First-principles data

Mg2ScWS6 (R3) by r²SCAN+D3(BJ)-ATM → density of states within about 0.4 eV of the Fermi level 0.408 states/eV per atom
ordered Cd0.25Hg0.75Se (Pm-3m) by HSE03 → density of states within about 0.4 eV of the Fermi level 0.339 states/eV per atom, highest zone-centre vibration of the computed cell 153.2 cm⁻¹
TiMo3Si2C6 (P3m1) by HISS+SOC → density of states within about 0.4 eV of the Fermi level 0.277 states/eV per atom
ScCo3B2 (P6/mmm) by r²SCAN+rVV10 → density of states within about 0.4 eV of the Fermi level 0.549 states/eV per atom
In3SbSe2 (Fmmm) by AM05 → density of states within about 0.4 eV of the Fermi level 0.339 states/eV per atom
FeNi5Ga2 (I4/mmm) by r²SCAN → density of states within about 0.4 eV of the Fermi level 0.598 states/eV per atom, spin polarisation near the Fermi level -51.81 %, highest zone-centre vibration of the computed cell 302.4 cm⁻¹, largest spin moment on one atom 2.866 μB
Ta3W6NbCo2 (Immm) by rVV10 → density of states within about 0.4 eV of the Fermi level 0.770 states/eV per atom, spin polarisation near the Fermi level 2.16 %, largest spin moment on one atom 1.188 μB
Sn5Ge4Si3 (Cm) by HSE06 → density of states within about 0.4 eV of the Fermi level 0.069 states/eV per atom
AgCuBi (F-43m) by r²SCAN+rVV10 → density of states within about 0.4 eV of the Fermi level 0.355 states/eV per atom
AlB2-type manganese diboride by vdW-DF → density of states within about 0.4 eV of the Fermi level 0.251 states/eV per atom, largest spin moment on one atom 2.507 μB; vs lab value: ordered moment 2.6 μB (powder, for Mn, neutron diffraction)
HfV2PtS8 (C2/m), in the unit cell of HfSn2PtS8 by vdW-DF-cx → density of states within about 0.4 eV of the Fermi level 0.575 states/eV per atom, spin polarisation near the Fermi level 71.72 %, largest spin moment on one atom 1.118 μB
NbVIr2O8 (Immm) by PBEsol+U → density of states within about 0.4 eV of the Fermi level 0.312 states/eV per atom, spin polarisation near the Fermi level 2.87 %, largest spin moment on one atom 1.248 μB
YSc3Hf4Ag4 (Cm) by r²SCAN → density of states within about 0.4 eV of the Fermi level 0.806 states/eV per atom, highest zone-centre vibration of the computed cell 228.0 cm⁻¹, energy of mixing from ScHfAg and YHfAg in the Cmcm structure 7.865 meV/atom
ZrRhSi (Pnma) by SCAN → density of states within about 0.4 eV of the Fermi level 0.594 states/eV per atom
Mg2MnHf3Ir6 (Immm) by LDA → density of states within about 0.4 eV of the Fermi level 0.355 states/eV per atom, spin polarisation near the Fermi level -6.45 %, largest spin moment on one atom 3.715 μB
BaSrBi10 (C2/m), +4.5% shear strain between [010] and [100] by GGA-PBEsol → density of states within about 0.4 eV of the Fermi level 0.521 states/eV per atom, shear stress 0.545 GPa